{"formula": "HgBe₃S₂Se₂", "sg": "Pmm2", "case": "+2% biaxial strain in the (010) plane, other dimensions held", "xc": "r²SCAN+SOC", "electron band mass [m₀]": 0.28}
{"formula": "paraelectric LiNbO₃", "xc": "WC", "theoretical E_g (direct) [eV]": 2.578, "experiment": "LiNbO3 (R3c): smallest direct gap 3.8 eV (single crystal, optical absorption)"}
{"formula": "ZnO", "case": "+1.5% biaxial strain in the (0001) plane", "xc": "DFT (PBEsol)", "theoretical E_g (direct) [eV]": 0.738, "experiment": "unstrained ZnO (P63mc): band gap 3.37 eV (powder, 10 K, photoluminescence)"}
{"formula": "MgAgHgSn", "sg": "F-43m", "xc": "DFT (r2SCAN)", "density of electronic states g(E) within roughly 0.2 eV on either side of the Fermi level [states/eV per atom]": 0.462, "mean Fermi speed [10⁵ m/s]": 10.70}
{"formula": "Cr₃TaNb₂C₆", "sg": "P6̄", "xc": "PET-OMat-S (machine-learned potential)", "shear modulus (VRH average) [GPa]": 103.1, "Young's modulus (Voigt–Reuss–Hill average) [GPa]": 273.3, "C11 [GPa]": 373.2, "C12 [GPa]": 239.6, "C13 [GPa]": 142.5, "C33 [GPa]": 550.6}
{"formula": "Na2Hf3Cl8", "sg": "R3m", "case": "+1.5% biaxial strain in the (11-20) plane", "xc": "MACE-MPA-0 (machine-learned potential)", "atomic volume [Å³ per atom]": 24}
{"formula": "ZnGePAs", "sg": "R3m", "xc": "DFT (PBE)", "ΔE_f [eV per atom]": -0.1}
{"formula": "Sr₄Mn₂TlO₉", "sg": "Fmm2", "xc": "PBE+U", "magnetic moment per atom [μB/atom]": 0.4}
{"formula": "GaAl₂N₃", "sg": "P6₃mc", "xc": "DFT (PBE)", "m_h* (harmonic average over directions) [m₀]": 0.807}
{"formula": "ZrRu₃C", "sg": "Pm3̄m", "case": "at 6 GPa", "xc": "DFT (r2SCAN)", "atomic volume [Å³ per atom]": 13}
{"formula": "Ta₃Nb₃C₂S₄", "sg": "P3̄m1", "xc": "DFT (r2SCAN)", "ΔE_f [eV per atom]": -0.6}
{"formula": "ordered WS₁.₅Se₀.₅", "sg": "P3m1", "case": "+2% uniaxial strain along [11-20]", "xc": "DFT-LDA", "E_strained − E_unstrained [meV per atom]": 4.937, "uniaxial stress (tension positive) [GPa]": 4.357}
{"formula": "Mg₂GaAl₃O₈", "sg": "Cm", "case": "-0.75% uniaxial strain along [010]", "xc": "MACE-MPA-0 (machine-learned potential)", "atomic volume [Å³ per atom]": 10}
{"formula": "CrFe3O6", "sg": "R3", "xc": "BLYP", "atomic volume [Å³ per atom]": 10}
{"formula": "tetragonal YOCl", "case": "+3% biaxial strain in the (110) plane", "xc": "DFT (PBE)", "static dielectric constant ε_0": 29}
{"formula": "Ir₂CoNi₅Si₈", "sg": "Pm", "case": "+3% biaxial strain in the (001) plane", "xc": "DFT (PBE)", "density of electronic states g(E) within roughly 0.4 eV on either side of the Fermi level [states/eV per atom]": 0.341, "E_strained − E_unstrained [meV per atom]": 19.58, "half-trace of the in-plane stress tensor (compression negative) [GPa]": 7.825}
{"formula": "Zn₃SSeTe", "sg": "P3m1", "xc": "HSE06@PBE", "theoretical energy band gap [eV]": 1.1}
{"formula": "BaCrSTe", "sg": "Pmm2", "xc": "DFT (PBEsol)", "theoretical energy band gap [eV]": 0.0}
{"formula": "W₄CoCu", "sg": "R3̄m", "xc": "EAM (force field)", "remark": "doubtful: it relaxed to a cell whose proportions differ from the given one's by over 8%", "shear modulus (VRH average) [GPa]": 42.11, "Young's modulus (Voigt–Reuss–Hill average) [GPa]": 118.2, "C11 [GPa]": 260.1, "C12 [GPa]": 175.9, "C13 [GPa]": 176.6, "C33 [GPa]": 259.0}
{"formula": "Pt₃CoGeSi₃", "sg": "Pm", "case": "-0.5% biaxial strain in the (001) plane", "xc": "r²SCAN+rVV10", "density of electronic states g(E) within roughly 0.2 eV on either side of the Fermi level [states/eV per atom]": 0.271}
{"formula": "K₄BiPCl₁₂", "sg": "R3̄m", "xc": "MACE-MPA-0 (machine-learned potential)", "lowest zone-center optical phonon frequency (negative if imaginary) [cm⁻¹]": -54.83}
{"formula": "RuCuAl₄", "sg": "P2₁/m", "case": "+3% uniaxial strain along [001], other dimensions held", "xc": "PET-MAD-S 1.6 (machine-learned potential)", "E_strained − E_unstrained [meV per atom]": 7.771, "uniaxial stress (tension positive) [GPa]": 5.132}
{"formula": "ThPt₃", "sg": "Pm3̄m", "xc": "AM05+SOC", "density of electronic states g(E) within roughly 0.2 eV on either side of the Fermi level [states/eV per atom]": 0.658, "mean Fermi speed [10⁵ m/s]": 1.699}
{"formula": "InAlAsSb", "sg": "Pmm2", "xc": "PW91", "remark": "doubtful: it includes the strain energy of another functional's geometry", "ΔE_f [eV per atom]": -0.2}